formula, space group, functional, average volume per atom [A^3/atom], observed
monoclinic CrCl3, -, DFT (PBEsol), 23.5, CrCl3 (P3212): volume = 22.60 Å³/atom (diffraction)
CaGa2O4, Pna21, HSE06+D3, 12.7, volume = 12.69 Å³/atom (diffraction)
diaspore (AlO(OH)), -, r²SCAN+D3, 7.3, volume = 7.37 Å³/atom (diffraction)
Heusler Ni2VSn, Fm-3m, DFT (PBEsol), 13.3, volume = 13.74 Å³/atom (diffraction)
RbBa2P5O15, Pc, BEEF-vdW, 16.0, "volume = 14.94 Å³/atom (173 K, diffraction)"
B2 PdIn, -, B3LYP, 18.5, -
monoclinic Cu2GeS3, Cc, DFT (PBEsol), 17.9, -
1T-ZrSe2, P-3m1, revPBE+D3, 23.4, -